compound & space group & system & functional & remark & result & lab value \\
\hline
HfSiO4 & Cmmm & - & LDA & - & volume 9.9 Å³ per atom & HfSiO4 (I41/amd): volume 10.73 Å³/atom (diffraction) \\
gamma-tungstia & - & under biaxial strain of +1.6% in the (001) plane & PET-OMat-S (machine-learned potential) & doubtful & energy relative to the unstrained cell 9.159 meV/atom; mean in-plane stress, positive in tension 5.465 GPa & - \\
K5NBr2 & P4/mmm, #123 & - & PBE & - & lattice constant a 4.855 Å; lattice constant c 11.78 Å; density 2.209 g/cm³; mean distance to the nearest neighbour 3.159 Å; shortest distance from K to its first shell of neighbours 2.912 Å; longest distance from K to its first shell of neighbours 3.931 Å & - \\
InGaAlN3 & P3m1, #156 & - & PET-OMAD-S+D3(BJ) (machine-learned potential) & without LO-TO splitting & highest zone-center phonon frequency 797 cm⁻¹ & - \\
Mg2CdSnO4 & Pm, #6 & - & rev-vdW-DF2 & - & shortest distance from Sn to its first shell of neighbours 2.206 Å; longest distance from Sn to its first shell of neighbours 2.557 Å & - \\
Sn2S3Se & Imm2, #44 & -2.4% strain applied along the [100] axis & LDA & - & mean electron effective mass 0.37 electron masses & - \\
BaPbZr2O6 & Amm2, #38 & - & LDA & - & mean electron effective mass 0.61 electron masses & - \\
Zn4ZrSb2As2 & P4/mmm, #123 & - & PBE & - & density of states within about 0.2 eV of the Fermi level 0.288 states/eV per atom & - \\
sulvanite-type copper vanadium telluride & P-43m, #215 & - & PBEsol & - & calculated smallest direct gap 0.894 eV & - \\
normal spinel dimagnesium titanate & - & - & r2SCAN & - & static dielectric constant 9.6 & static permittivity 14 (ceramic, approximate) \\
Na3WN3 & Cc, #9 & under biaxial strain of +1.5% in the (010) plane & PBE & doubtful & hole mass (harmonic mean over directions) 3.406 m_e & - \\
CaIn2Si2 & P4mm, #99 & +1% strain applied along the [001] axis & PBEsol & - & lattice constant a 4.341 Å; lattice constant c 7.226 Å; density 3.975 g/cm³; mean distance to the nearest neighbour 2.782 Å; shortest distance from Si to its first shell of neighbours 2.689 Å; longest distance from Si to its first shell of neighbours 3.170 Å & - \\
MnFe2Co & P2/m, #10 & +2% (001) biaxial strain, out-of-plane dimension fixed & r2SCAN & - & density of states within about 0.2 eV of the Fermi level 0.535 states/eV per atom; mean Fermi velocity 3.889 10⁵ m/s; spin polarisation near the Fermi level -45.78 %; largest spin moment on one atom 3.311 μB & - \\
TaWS4 & P-6m2 & - & LAK & - & density of states within about 0.2 eV of the Fermi level 0.368 states/eV per atom & - \\
W2Se3Te & P3m1, #156 & P3m1 atomic arrangement with 24% mixed pairs & rev-vdW-DF2 & - & lattice constant a 3.359 Å; lattice constant c 13.35 Å; density 9.323 g/cm³; mean distance to the nearest neighbour 2.581 Å & - \\
phosphorus(III) iodide & R-3, #148 & - & rev-vdW-DF2 & - & hole mass (harmonic mean over directions) 1.553 m_e & - \\
CaMnAsBr & Pmm2, #25 & - & PET-OMat-S (machine-learned potential) & not the ground state & bulk modulus 34 GPa & - \\
GaAlNP & P3m1, #156 & - & PBE & - & shear modulus (Hill average) 50.27 GPa; Young's modulus (Hill average) 128.7 GPa; elastic constant C11 151.3 GPa; elastic constant C12 70.68 GPa; elastic constant C13 51.64 GPa; elastic constant C33 234.3 GPa & - \\
Pb2AlBiO6 & Fm-3m, #225 & - & r2SCAN & - & volume 12.8 Å³ per atom & - \\
LaFeSe3 & Pm-3m & on the lattice of LaFeS3 & SCAN & - & density of states within about 0.2 eV of the Fermi level 0.785 states/eV per atom; spin polarisation near the Fermi level -69.05 %; largest spin moment on one atom 2.525 μB & - \\
TiPdZn2 & P4/mmm & - & PBEsol & - & formation energy -0.35 eV per atom & - \\
RuNiSi & F-43m, #216 & - & PBEsol & without LO-TO splitting & highest zone-center phonon frequency 294 cm⁻¹ & - \\
Hf3B2 & P6_3/mmc, #194 & - & r2SCAN+SOC & doubtful: it includes the strain energy of another functional's geometry & formation energy -0.35 eV per atom & - \\
Ga2AlPAs2 & Imm2, #44 & +1.2% strain applied along the [001] axis & LDA & - & energy relative to the unstrained cell 0.809 meV/atom; uniaxial stress, positive in tension 1.020 GPa & - \\
Mn3FeP4 & Pm, #6 & under biaxial strain of +0.75% in the (010) plane & PBE & - & density of states within about 0.2 eV of the Fermi level 0.629 states/eV per atom; spin polarisation near the Fermi level -47.45 %; largest spin moment on one atom 1.515 μB; energy relative to the unstrained cell 1.510 meV/atom; mean in-plane stress, positive in tension 2.699 GPa & - \\
La2FeSiO6 & P4/mmm, #123 & - & MACE-MPA-0 (machine-learned potential) & - & bulk modulus 172 GPa & - \\
Ga2AlN3 & P3m1, #156 & P3m1 atomic arrangement with 17% mixed pairs & PBEsol & - & calculated smallest direct gap 2.341 eV & Ga2AlN3 (alloy, P63mc): band gap 4.09 eV (film, photoluminescence peak) \\
W3MoSe8 & Pmm2, #25 & +1.5% (010) biaxial strain, out-of-plane dimension fixed & GFN1-xTB (tight binding) & - & calculated smallest direct gap 1.422 eV & - \\
SiO2 & P6422 & -1.2% biaxial strain in the (11-20) plane & PBEsol & - & mean electron effective mass 0.53 electron masses & SiO2 (amorphous): electron mass 0.5 m_e (film, tunnelling effective mass, thermally grown thin oxide, Fowler-Nordheim tunnelling) \\
La2TiRuO6 & P4/mmm & - & r2SCAN+rVV10 & - & density of states within about 0.2 eV of the Fermi level 0.229 states/eV per atom & - \\
AuCuSn8 & C222, #21 & - & r2SCAN & doubtful & density of states within about 0.2 eV of the Fermi level 0.422 states/eV per atom & - \\
La3Ti2N3O4 & I-4m2, #119 & - & CHGNet 0.3.0 (machine-learned potential) & - & volume 13.5 Å³ per atom & - \\